Calculated properties

Calculations on Y2CoIrH12 (space group R-3m) with r2SCAN yield a magnetic moment per atom of 0.00 Bohr magnetons per atom.
With r2SCAN, we obtain for CaSc3O5 (space group Cmcm) an atomic volume of 11.8 Å3/atom.
Calculations on FeAl2O4 (space group I41/amd) with r²SCAN+U, with HSE06's ε∞ yield a static relative permittivity of 11.2.
Calculations on PF3 (space group Pnma) with HSEsol yield an E_form of -2.48 eV atom⁻¹.
With HSE06, we obtain for ordered Mg0.25Cd0.75Te (space group P-43m) a computed band-gap energy of 1.99 eV.
With r²SCAN, from the optical spectrum, we obtain for Hg2TeF5 (space group Cm) (wavelength: 633, thickness: 10) a conduction-electron plasma energy of 1.88 eV.
With r2SCAN, we obtain for Pb2DyTaO6 (space group P21/c) (temperature: 300) a r2SCAN BTE lattice thermal conductivity along c at 300 K of 1.12 W/mK.
With Boltzmann equation in r²SCAN, we obtain for NaCaTi2W2Co4GeAs5 (space group Pm) an off-diagonal share of the lattice thermal conductivity at 300 K from r2SCAN Boltzmann transport of 2.65 %, a κ_L,max/κ_L,min (r2SCAN, 300 K) of 4.7, a lowest directional κ_L at 300 K (r2SCAN) of 2.33 W/mK, a mean relative phonon linewidth at 300 K (r2SCAN) of 0.7 % and a BTE-calculated mean phonon thermal conductivity κ_ph at 300 K using the r²SCAN functional of 7.84 W/mK.
Calculations on Ni3CdZn2Al12 (space group I4/mcm) with r2SCAN yield a magnetic moment per atom of 0.00 Bohr magnetons per atom.
Calculations on ordered In0.5Ga1.5Hf3N3Cl3 (space group P-3) with r²SCAN+rVV10 yield an E_form of -1.73 eV atom⁻¹.
With r²SCAN+rVV10, we obtain for NaBi3Se5 (space group C2/m) (remark: without LO-TO splitting) a highest phonon wavenumber at q = 0 (without LO–TO splitting) of 242 1/cm.
With r2SCAN, we obtain for MnFe6Co2 (40-1) (space group C2/m) a surface energy σ of 2.59 J m-2.
Calculations on alpha-YC2 with rev-vdW-DF2 yield a magnetic moment per atom of 0.00 Bohr magnetons per atom.
Calculations on TiTa3O6 (space group R-3) with r²SCAN+U yield an atomic volume of 13.0 Å3/atom.
With r²SCAN+U, we obtain for VMoO5 (space group P4/n) an atomic volume of 13.4 Å3/atom. When it is measured, the volume is 13.30 Å³/atom (diffraction).
With r2SCAN, we obtain for Rb2HfO3 (010) (space group Cmce) a surface energy σ of 0.21 J m-2.
Calculations on In5AsSe6 (space group C2) (bands: hse06, direction: fastest, kelvin: 300, field: 20, length: 50) with ensemble Monte Carlo (on r²SCAN's valleys corrected by HSE06) yield a transient electron drift velocity averaged over the initial 50 nm at 20 kV/cm of 1.07 10⁷ cm/s and an electron drift mobility in the field direction from Monte Carlo simulation of 810 cm² V⁻¹ s⁻¹.
Calculations on Nb7N8 (space group Fm-3m) with r2SCAN yield an atomic volume of 11.1 Å3/atom.
With r²SCAN with the gap of HSE06, with independent particles, we obtain for Mg2GeTe4 (space group Pnma) a film k at 248 nm of 1.97 and an index of refraction of the film at 248 nm of 2.78.
Calculations on MnP-type PtGe (space group Pnma) with linear response in r²SCAN yield an EPC constant λ of 0.37.
Calculations on BaSrAuSb (space group P4/nmm) (temperature: 300, bands: hse06, carriers: holes, doping: 19) with strained cells' levels (r²SCAN, without spin-orbit coupling) yield a hole deformation potential of 1.0 eV.
With r²SCAN, from the optical spectrum, we obtain for MgCu2 (space group P6_3/mmc) a conduction-electron plasma energy of 7.09 eV.
Calculations on TlGaO2 (space group Ima2) with DD-RSH-CAM with spin-orbit coupling yield a computed band-gap energy of 3.39 eV.
With PBEsol, we obtain for YCl2 (space group P6_3/mmc) an E_form of -2.09 eV atom⁻¹.
Calculations on Li5MgHf18N24 (space group P-3m1) (wavelength: 633, thickness: 10) with PBEsol yield an absolute reflectance anisotropy between polarizations at 633 nm of 0 points, an average C_abs/V of a small sphere in water (λ = 400–700 nm) of 6.4 μm² per μm³, an average C_abs/V of a small sphere in water (λ = 700–1350 nm) of 31.2 μm² per μm³ and an average interband ε_2 from 800 to 2500 nm of 0.3.
Calculations on Cs5SnBi2P (space group Pnma) with r²SCAN+rVV10 yield an atomic volume of 44.6 Å3/atom.
With AMSET without the carriers' screening of phonons (r²SCAN's bands fitted to HSE06's, with spin-orbit coupling), we obtain for Y3InSe6 (space group Cmc2_1) an AMSET-calculated hole mobility μ_h at 900 K of 4 cm² V⁻¹ s⁻¹, a peak thermoelectric power factor (PF) for holes calculated with AMSET at 900 K of 3.8 μW/(cm K²), an AMSET thermopower at 900 K for 10¹⁹ cm⁻³ hole doping of 436 μV K⁻¹, a p-type zT_max at 900 K for an assumed κ_lat of 0.31, an AMSET hole mobility along the second-best axis at 900 K of 2 cm² V⁻¹ s⁻¹ and a hole POP scattering rate at 900 K (undoped crystal) of 409.4 per ps.
With Meep, on r²SCAN with the gap of HSE06, we obtain for PbBi4Ta2O11Te (space group P2/c) a wire-grid extinction ratio (ER) at λ = 248 nm of 53.7 dB and a transmittance of the wire-grid polariser at a wavelength of 248 nm of 40 %.
Calculations on TiWO5 (space group P21/c) with r²SCAN+U yield a B_0 of 131 GPa.
Calculations on Li2TiO2 (space group R3m) with r2SCAN yield a B_0 of 120 GPa.
Calculations on C36 TaZn2 (space group P63/mmc) with r2SCAN yield a computed band-gap energy of 0.00 eV.
With r2SCAN, we obtain for Re6RuOs (space group Pmm2) a magnetic moment per atom of 0.00 Bohr magnetons per atom.